Calculated properties

When BaCu (P63/mmc) is calculated with PET-MAD-S 1.6 (machine-learned potential), the volume is 34.8 A^3/atom.

We ran GGA-PBE on PdAuSb8 (C222) and found that its volume is 26.6 A^3/atom.

We ran GGA-PBE on Sr2TiRuO6 (P4/mmm) (under 2 GPa pressure) and found that its volume is 12.1 A^3/atom.

We ran SevenNet-0+D3(BJ) (machine-learned potential) on ordered In0.5Ga0.25Al0.25N (I-4) and found that its volume is 13.2 A^3/atom.

We ran Tersoff (force field) on ordered Ge0.8125Si0.1875 (Cm) (-0.5% uniaxial strain parallel to [010]) and found that its volume is 22.0 A^3/atom.

We ran PET-MAD-S 1.6 (machine-learned potential) on AlB2-type yttrium diboride (under biaxial strain of +1% in the (0001) plane) and found that its volume is 12.4 A^3/atom. As measured, unstrained YB2 (P6/mmm) has a volume of 12.12 Å³/atom (diffraction).

When monoclinic LiYO2 is calculated with GGA-PBEsol, the volume is 12.8 A^3/atom. As measured, it has a volume of 12.87 Å³/atom (diffraction).

When ordered In0.75Ga0.25P0.5As0.5 (Cm) (under biaxial strain of +0.8% in the (010) plane) is calculated with MACE-MPA-0 (machine-learned potential), the volume is 26.8 A^3/atom.

When rhodium (under 6 GPa pressure) is calculated with LAK, the volume is 14.2 A^3/atom. Experiment gives Rh (Fm-3m) at ambient pressure a volume of 13.75 Å³/atom (diffraction).

We ran GGA-PBEsol on In2GaAlP4 (P-4m2) and found that its volume is 22.7 A^3/atom.

When Mn2OsC2 (P4/mbm) is calculated with GGA-PBE, the volume is 9.9 A^3/atom.

We ran AM05 on Ag9InAuBi (P3m1) and found that its volume is 18.3 A^3/atom.

When CaAgAs (P-62m) is calculated with PET-MAD-S 1.6 (machine-learned potential), the volume is 21.3 A^3/atom. As measured, CaAgAs (P-62m) has a volume of 21.32 Å³/atom (diffraction).

When Ge2Ga2Te5 (P-3m1) is calculated with LDA, the volume is 25.1 A^3/atom.

When AgCu2Sn (F-43m) is calculated with LDA, the volume is 14.9 A^3/atom.

When PdNi3Ge2Si2 (Pm) is calculated with LDA, the volume is 12.9 A^3/atom.

When In2GaAsSb2 (Pmn21) (-1.2% uniaxial strain parallel to [100]) is calculated with LDA, the volume is 29.5 A^3/atom.

We ran r²SCAN on BiTaO4 (Pbcn) and found that its volume is 14.2 A^3/atom. Experimentally, BiTaO4 (Pnna) has a volume of 13.72 Å³/atom (diffraction).

When Lu2Fe2O5 (Pbam) is calculated with PBE+U, the volume is 11.8 A^3/atom.

When ordered Al0.5Ga0.5 (P4/mmm) (under 2 GPa pressure) is calculated with rVV10, the volume is 17.1 A^3/atom.

We ran PET-OMat-S (machine-learned potential) on ordered Cd0.5Zn0.5S (R3m) (under biaxial strain of -1.5% in the (10-10) plane) and found that its volume is 22.7 A^3/atom.

When Sc2Pt3Si2 (Pbam) (under biaxial strain of +1.5% in the (010) plane) is calculated with GGA-PBE, the volume is 16.6 A^3/atom. Experimentally, unstrained Sc2Pt3Si2 (Pbam) has a volume of 15.87 Å³/atom (298 K, diffraction).

When ordered Al2Hf0.5Ti0.5O5 (Amm2) (under biaxial strain of +2.4% in the (001) plane) is calculated with r²SCAN, the volume is 10.9 A^3/atom.

When ZrRuSi (P-62m) is calculated with GGA-PBE, the volume is 16.0 A^3/atom. In the lab, it shows a volume of 15.78 Å³/atom (diffraction).

When Cd6Se5Te (R3) (+2% uniaxial strain parallel to [0001]) is calculated with bond-order (force field), the volume is 28.7 A^3/atom.

When Fe2Pt3Ni3 (P4mm) (+1% uniaxial strain parallel to [001]) is calculated with GGA-PBEsol, the volume is 12.6 A^3/atom.

When ordered AlAs0.75Sb0.25 (R3m) (under biaxial strain of +3.6% in the (10-10) plane) is calculated with GFN1-xTB (tight binding), the volume is 23.4 A^3/atom.

When Nb2CN (P4/nmm) is calculated with GGA-PBE, the volume is 11.0 A^3/atom.

We ran GGA-PBE on hexagonal diamond tin (P63/mmc) and found that its volume is 36.4 A^3/atom. In the lab, Sn (I41/amd) shows a volume of 27.05 Å³/atom (diffraction).

When Be2YN2Cl (P-6m2) (under biaxial strain of -0.8% in the (0001) plane) is calculated with PET-OMat-S (machine-learned potential), the volume is 11.7 A^3/atom.

When NbTiV2Si4 (Pmmm) is calculated with GGA-PBEsol, the volume is 13.7 A^3/atom.

When ordered SnS1.5Se0.5 (Imm2) is calculated with PET-OMat-S (machine-learned potential), the volume is 25.1 A^3/atom.